DFT results

## Mg8TiHg7 (P4/mmm)
r²SCAN results
bulk modulus K: 59 GPa

## Mg4TeSe3 (I-42m)
r²SCAN+rVV10 results
ΔE_f: -1.33 eV per atom

## As₄K₄SiTi (I222)
the study of doping limits (r²SCAN+rVV10, against HSE06's band edges) results
E_pin(p-type) − E_VBM: -0.83 eV
upper limit of the Fermi level under n-type doping, measured down from the CBM: -0.28 eV

## Rb₄BaCaH₈ (rubidium barium calcium hydride) (Pmna)
r²SCAN results
ΔE_f: -0.37 eV per atom

## Ba2Be2Al2O7 (P312)
r²SCAN results
density ρ: 4.05 g/cm3
energy relative to competing phases: 15 meV atom⁻¹
energy of cohesion: 6.12 eV per atom

## Rb₄MgF₆ (rubidium magnesium fluoride) (R3̄c)
r²SCAN+rVV10 results
magnetization M: 0.00 μB/atom

## Ba2Sb2O5 (Pnma)
r²SCAN results
cell volume per atom: 20.9 A^3/atom

## Bi₂₀Cu₁₂KO₂₄Se₁₀Y₂ (P4mm)
r²SCAN+rVV10 results
ΔE_f: -1.06 eV per atom

## B₂CCaMn₂ (I4/mmm)
r²SCAN results
density ρ: 4.04 g/cm3
energy of cohesion: 4.98 eV per atom
density of states at the Fermi level: 0.283 per eV per atom

## Ruddlesden–Popper O₇Sn₂Sr₃ (Cmc2₁), carriers: electrons
HSE results
smallest vertical energy difference, up to 5 eV, between the electron band and the next band near the conduction band edge in HSE06: 1.80 eV

## Ag₃Hg₂Mg₂Na₂S₁₄Tl₅ (P2₁)
r²SCAN results
magnetization M: 0.00 μB/atom

## Si39P2Se40S39 (P1)
HSE results
calculated VBM–CBM gap: 2.54 eV

## rhombohedral AsF₆Na (R3̄)
r²SCAN results
density ρ: 3.24 g/cm3
energy of cohesion: 3.74 eV per atom

## HgIn₂S₄ thiospinel
r²SCAN+rVV10 results
cell volume per atom: 23.1 A^3/atom
expt.: volume 22.57 Å³/atom (diffraction)

## chalcopyrite BCuSe₂ (I4̄2d)
HSE06+D3 results
cell volume per atom: 16.3 A^3/atom

## Ba3(O2)7 (Amm2)
r²SCAN+rVV10 results
maximum on-site magnetic moment: 0.55 μB
μ_0M_s: 0.37 T
abs(P(E_F)): 100 %
energy of the lowest non-ferromagnetic order relative to the ferromagnetic state: 5 meV per magnetic atom

## GdO₂₈SbSn₂V₈ (P1̄)
r²SCAN results
density ρ: 3.27 g/cm3
energy relative to competing phases: 13 meV atom⁻¹
energy of cohesion: 5.65 eV per atom

## AgAuAl₂O₄ (silver gold aluminum oxide) (P6̄m2), nitrogen on the oxygen site (N_O)
r²SCAN, against HSE06's band edges results
dopant acceptor ionization energy E_A − E_V: 0.18 eV
trap depth of the deepest defect level, relative to the nearest band edge: 0.18 eV

## Ho₂Hf₂O₇ (holmium hafnium oxide) (Fd3̄m)
r²SCAN results
remark: 4f moments left out
magnetization M: 0.00 μB/atom

## Cr₃Fe intermetallic (P4/mmm)
r²SCAN results
ΔE_f: 0.24 eV per atom

## MgTiN2 (Pnma), (010) surface
r²SCAN results
molecular CH₄ adsorption energy (DFT, r2SCAN): -0.10 eV

## BiP7 (P213)
HSE results
ΔE_f: 0.02 eV per atom

## SmScS₃ (samarium scandium sulfide) (Pnma)
r²SCAN results
remark: 4f levels left out
calculated VBM–CBM gap: 2.21 eV

## NaTa₆C₆ (sodium tantalum carbide) (I4/mmm)
r²SCAN results
density ρ: 12.11 g/cm3
energy relative to competing phases: 84 meV atom⁻¹
energy of cohesion: 7.82 eV per atom
density of states at the Fermi level: 0.30 per eV per atom